Computed values

When YS2 [C2/m] is calculated with PBEsol, the directional harmonic mean hole mass ⟨1/mh*⟩⁻¹ is 1.066 mₑ, the shear modulus (VRH average) is 30.34 GPa, the modulus of elasticity (Hill average) is 80.45 GPa, the ν (Hill average) is 0.326 and the polycrystalline P-wave velocity is 5.540 km s⁻¹. When Sr2ZnO3 [P-3m1] is calculated with rMS-RPBEl, the cell volume per atom is 15.0 Å3/atom. We ran SCC-DFTB+LJ (tight binding) on C31H19N3 [Cc] (pressure: 3 GPa) (remark: doubtful) and found that its directional harmonic mean hole mass ⟨1/mh*⟩⁻¹ is 8.108 mₑ. We ran HSE06 on Zn3N2 [Fmmm] (under uniaxial strain of -2.4% in the [001] direction) (remark: doubtful) and found that its calculated energy gap is 0.28 eV. In the lab, Zn3N2 (cubic, Ia-3) shows a band gap of 1.23 eV (film). When RbAlPH [P63mc] is calculated with HLE17, the electron effective mass is 0.47 mₑ. When Sn3Ge12Si [R3m] (+1.6% biaxial strain in the (0001) plane) is calculated with HSE06, the average in-plane normal stress (+ tensile, − compressive) is 2.288 GPa. We ran evGW0@r²SCAN on tetragonal CaWO4 (under uniaxial strain of -3% in the [001] direction) and found that its calculated lowest direct bandgap is 6.577 eV. When B2 CoSi (under uniaxial strain of -1.6% in the [001] direction) is calculated with rSCAN, the mean Fermi velocity ⟨vF⟩ is 2.526 10⁵ m/s, the spin polarization near EF is -65.96 % and the highest spin moment of any atom is 0.920 μ_B. When Co2Ni2Cu3 [Imm2] is calculated with PBEsol (remark: without LO-TO splitting), the highest Γ-point phonon frequency is 286 cm⁻¹. When Ti2W7 [P-3m1] (keeping the Hf2W7 lattice) is calculated with SCAN, the calculated energy gap is 0.00 eV. When Pt [R-3m] is calculated with EAM (force field), the cell volume per atom is 15.2 Å3/atom. Experiment gives Pt (Fm-3m) a volume of 15.09 Å³/atom (diffraction). When C13H6Cl2N3O2 [P21/c] is calculated with rVV10, the cell volume per atom is 11.8 Å3/atom. In the lab, C13H6Cl2N3O2 (P21/c) shows a volume of 12.42 Å³/atom (293 K, diffraction).